First-principles data

1. intermetallic CoAg2Al2 in R3m, FM state: DFT (PBEsol) net moment 0.19 μB/atom
2. Sr2FeZnO6 (strontium iron zinc oxide) in Fm-3m, P = 3 GPa: hybrid DFT (HSE06) largest spin moment on one atom 2.692 μB
3. PbBiAsSe5 in P-1: hybrid DFT (HSE06) bulk modulus 14 GPa
4. Ga3Al2P4Sb in Imm2, biaxial ε∥ = +1.5%, (001) plane: OFR2 mean electron mass 0.18 m_e
5. C34H54S2 in P-1: rVV10 mean electron mass 4.12 m_e
6. intermetallic MoWCo3 in Cc: HISS density of states within about 0.2 eV of the Fermi level 0.611 states/eV per atom
7. Sn5Pb4Si3 (tin lead silicide) in P3m1, P = 2 GPa: DFT (r2SCAN) density of states within about 0.4 eV of the Fermi level 0.184 states/eV per atom
8. intermetallic ZrMo5 in Cmmm: DFT (PBEsol) bulk modulus 238 GPa
9. In2AlP3 in C2/m: DFT (PBEsol) (remark: doubtful) density of states within about 0.2 eV of the Fermi level 0.306 states/eV per atom
10. K6Fe2O5 (potassium iron oxide) in Cm, -0.8% [001] uniaxial strain: DFT (PBEsol) largest spin moment on one atom 3.176 μB, energy relative to the unstrained cell 0.138 meV/atom, uniaxial stress, positive in tension -0.279 GPa
11. WIrNi2Ge2 in P4mm: HISS calculated band gap 0.00 eV
12. Ti4RuCu3 in Pmm2: PET-OMat-S (machine-learned potential) (remark: without LO-TO splitting) top optical phonon 291 cm-1
13. LaNiO3 (lanthanum nickel oxide) in Imma, biaxial ε∥ = -3%, (001) plane: SOGGA volume 10.5 Å³/atom; vs experiment: unstrained LaNiO3 (R-3c): volume 11.25 Å³/atom (diffraction)
14. intermetallic RhCoRu2Ni2 in Cm: DFT-LDA net moment 0.25 μB/atom
15. SrMnNiAs2 in I-4m2: DFT (PBEsol) volume 18.5 Å³/atom
16. C6H16O14 in P-1, at 8 GPa: r²SCAN+D3(BJ) hole mass (harmonic mean over directions) 1.885 m_e
17. Pb2SnHgTe4 in P2/m: DFT (r2SCAN) energy of formation -0.31 eV/atom
18. ScPdSb2 in P4/nmm: DFT (PBEsol) calculated band gap 0.00 eV
19. Mo2W2S5Te3 in P3m1: r²SCAN+rVV10 lattice constant a 3.300 Å, lattice constant c 26.13 Å, density 7.432 g/cm³, mean distance to the nearest neighbour 2.493 Å
20. Sn3Ge3Se2Te4 in Cm: hybrid DFT (HSE06) calculated smallest direct gap 0.619 eV
21. Fe5Si (iron silicide) in P-3m1, biaxial ε∥ = -1%, (0001) plane: PBEsol+DMFT calculated band gap 0.00 eV
22. intermetallic Nb3Fe2Ni in I4/mmm: hybrid DFT (HSE06) net moment 0.58 μB/atom
23. Cu2HgSiSe2Te2 in Aem2: DFT (r2SCAN) energy of formation -0.21 eV/atom
24. InSc3N4 (indium scandium nitride) in R3m: DFT-LDA (remark: doubtful: it includes the strain energy of another functional's geometry) energy of formation -1.69 eV/atom